r2SCAN+SOC run on (010)-oriented dicopper tin trisulfide surface (space group No. 43), 11.4 Å thin film finished: electron affinity (EA) = 4.71 eV
TASK run on BaScAuSe3 (space group P21/m), (010) surface, 10.2 Å film finished: electron affinity (EA) = 3.25 eV
SCAN run on AgAlSe2 (space group R-3m), (11-20) surface, 3.7 Å film finished: electron affinity (EA) = 3.64 eV
N12 run on (11-20)-oriented ordered Sc₀.₅In₀.₅N surface (space group No. 156), 7.1 Å thin film finished: electron affinity (EA) = 3.08 eV
PBEsol run on (010)-oriented baddeleyite-type titanium dioxide surface (space group No. 14), 9.7 Å thin film finished: electron affinity (EA) = 2.18 eV; vs observed: TiO2 (rutile, P42/mnm): electron affinity = 4 eV
rVV10+SOC run on uranyl fluoride (space group No. 166), 2D sheet, 1L nanosheet finished: electron affinity (EA) = 7.17 eV
SCAN+rVV10 run on (010)-oriented AuBaBiSe₃ surface (space group No. 11), 4.2 Å thin film (remark: doubtful: the cells may differ in a second way, such as a distortion that only some of them made, so their differences needn't come from the stated change) finished: electron affinity (EA) = 3.31 eV
LAK run on (001)-oriented MgS₂ surface (space group No. 205), 9.1 Å thin film finished: electron affinity (EA) = 2.85 eV
HSE06 run on (10-11)-oriented As₂Na₂Th surface (space group No. 164), 17.2 Å thin film finished: electron affinity (EA) = 4.07 eV
HISS run on (001)-oriented HNSr surface (space group No. 63), 13.6 Å thin film finished: electron affinity (EA) = 0.96 eV
HSE06 run on (100)-oriented KO₄Rb₂Tc surface (space group No. 82), 12.7 Å thin film finished: electron affinity (EA) = 1.92 eV
HSE12s run on KHI2 (space group I4/mcm), (100) surface, 3.9 Å film finished: electron affinity (EA) = 2.01 eV
r²SCAN run on (100)-oriented strontium selenite surface (space group No. 11), 4.2 Å thin film finished: electron affinity (EA) = 1.29 eV
PBEsol+D3(BJ) run on (010)-oriented Cd₄HgS₄Se surface (space group No. 44), 6.3 Å thin film finished: electron affinity (EA) = 3.94 eV
HSE06 run on silicon diarsenide, neutral Si vacancy (site 2 of 2) in a sheet, 48-site supercell finished: electron affinity (EA) = 4.80 eV
PBEsol+D3(BJ) run on (100)-oriented ordered Cd₀.₈Zn₀.₂S surface (space group No. 44), 8.1 Å thin film finished: electron affinity (EA) = 4.31 eV
vdW-DF3-opt1 run on barite (barium sulfate), (100) slab, 4.4 Å thin film finished: electron affinity (EA) = 1.78 eV
vdW-DF3-opt1 run on (110)-oriented Pb₄SeSnTe₄ surface (space group No. 107), 12.7 Å thin film finished: electron affinity (EA) = 3.84 eV
PBEsol run on (11-20)-oriented Al₃InP₂Sb₂ surface (space group No. 156), 10.4 Å thin film finished: electron affinity (EA) = 4.04 eV
vdW-DF2 run on (11-20)-oriented Bi₂O₆Zn surface (space group No. 162), 8.2 Å thin film finished: electron affinity (EA) = 7.33 eV
HSEsol run on (110)-oriented MgSb₂Sr₂ surface (space group No. 36), 9.2 Å thin film finished: electron affinity (EA) = 2.16 eV
HISS run on (11-20)-oriented AuBa₂N surface (space group No. 160), 4.0 Å thin film finished: electron affinity (EA) = 1.41 eV
r2SCAN+rVV10 run on 2H-WS2 (space group P63/mmc), sheet, 4 layers finished: electron affinity (EA) = 4.05 eV; vs observed: WS2 (R3m): electron affinity = 3.62 eV (film, 1 layer, inverse photoemission with UPS)
HSE06+D3 run on F₂HfO₆P₂ (space group No. 164), 2D sheet, 1L nanosheet finished: electron affinity (EA) = 2.42 eV